- Pb4ZnSe5 (space group R-3m): HSE06 mean atomic volume 27.0 Å³/atom
- Zr6MnSn2 (space group P-62m), pressurized to 6 GPa: PET-OMat-S (machine-learned potential) mean atomic volume 20.5 Å³/atom
- C6H8N8O8 (space group C2/m), pressurized to 3 GPa: r²SCAN+D3(BJ) mean atomic volume 8.4 Å³/atom [measured: C6H8N8O8 (C2/m) at ambient pressure: volume = 9.69 Å³/atom (294 K, diffraction)]
- C18Br2F10N2S2 (space group P21/c), pressurized to 2 GPa: rVV10 mean atomic volume 12.6 Å³/atom [measured: C18Br2F10N2S2 (P21/c) at ambient pressure: volume = 14.10 Å³/atom (110 K, diffraction)]
- CdInGaGeN4 (space group I-4), [100] axis strained uniaxially by -2%: PBEsol mean atomic volume 13.1 Å³/atom
- AgAl (space group Cmcm): PET-MAD-S 1.6 (machine-learned potential) mean atomic volume 16.7 Å³/atom [measured: AgAl (R-3m): volume = 17.18 Å³/atom (diffraction)]
- SrPd2SnP (space group I4mm), under biaxial strain of +2.4% in the (001) plane: MACE-MPA-0 (machine-learned potential) mean atomic volume 21.5 Å³/atom
- neptunyl difluoride (space group R-3m), [11-20] axis strained uniaxially by +3%: HSE06+D3(BJ) mean atomic volume 15.1 Å³/atom
- cadmium silicon diarsenide (space group Ama2): r2SCAN mean atomic volume 24.5 Å³/atom
- Mn4Ir2Co (space group R-3m): PBEsol mean atomic volume 13.7 Å³/atom
- Zr4SnSe10 (space group C2/m): rev-vdW-DF2 mean atomic volume 25.5 Å³/atom
- Nb2MoAl12 (space group Cm), +1% uniaxial strain along [010]: PET-OMat-S (machine-learned potential) mean atomic volume 16.9 Å³/atom
- CuAg6Bi2 (space group P-62m): SG4 mean atomic volume 19.4 Å³/atom
- BaSrHfS4 (space group I4mm): r2SCAN mean atomic volume 26.7 Å³/atom
- MnFe5CoGe (space group P2/m), under biaxial strain of +3% in the (100) plane: PBEsol mean atomic volume 11.6 Å³/atom
- FePd4Si2 (space group R-3m): PBEsol mean atomic volume 14.0 Å³/atom